1. trigonal Co2NiAg (P3m1), under uniaxial strain of +1% in the [0001] direction, other dimensions fixed: PBEsol near-Fermi-level density of states (DOS, window half-width ≈ 0.2 eV) 1.078 states/eV per atom, spin polarization ratio near the Fermi energy -69.62 %, largest on-site spin moment 1.687 Bohr magnetons, E_strained − E_unstrained 1.060 meV atom⁻¹, σ_uniaxial (tensile > 0) 2.855 GPa
2. monoclinic hafnium oxide (C2/m): r2SCAN (remark: doubtful: it includes the strain energy of another functional's geometry) formation enthalpy -3.8 eV per atom [experiment: HfO2 (monoclinic, P21/c): formation enthalpy -1144.7 kJ/mol (298 K)]
3. orthorhombic Mg2SnSe3 (Immm): HSE06 calculated band-gap energy 1.0 eV
4. ZrMoC2 (P4/mmm), +0.75% biaxial strain in the (001) plane: PET-OMAD-S (machine-learned potential) atomic volume 11 Å^3/atom
5. Sc2AlGaO6 (Cm): PBE electron band mass 0.55 m₀
6. tetragonal HfZr2MoO8 (P-4m2): vdW-DF-C09 largest on-site spin moment 1.650 Bohr magnetons
7. monoclinic yttrium orthoaluminate (Cc): BLYP electron band mass 0.51 m₀
8. hexagonal Ti2MoAlC2 (P63mc), -1% equibiaxial strain in (11-20): PBE atomic volume 12 Å^3/atom
9. orthorhombic FeCoNi2 (Pmma), -1.6% equibiaxial strain in (001): PBEsol (remark: doubtful) E_strained − E_unstrained 8.229 meV atom⁻¹
10. Fe2Mn2Ni (I4mm): PET-OMat-S (machine-learned potential) (remark: not the ground state) bulk elastic modulus 125 GPa
11. rhombohedral Sb (R-3m), at 2 GPa: PBE (remark: without LO-TO splitting) ω_max(Γ) 140 1/cm [experiment: Sb (A7 (Sb-I), R-3m) at ambient pressure: highest zone-centre phonon 149.8 cm⁻¹ (300 K, Raman spectroscopy)]
12. trigonal ScAlN2 (P-3m1): PET-OMat-S (machine-learned potential) formation enthalpy -1.5 eV per atom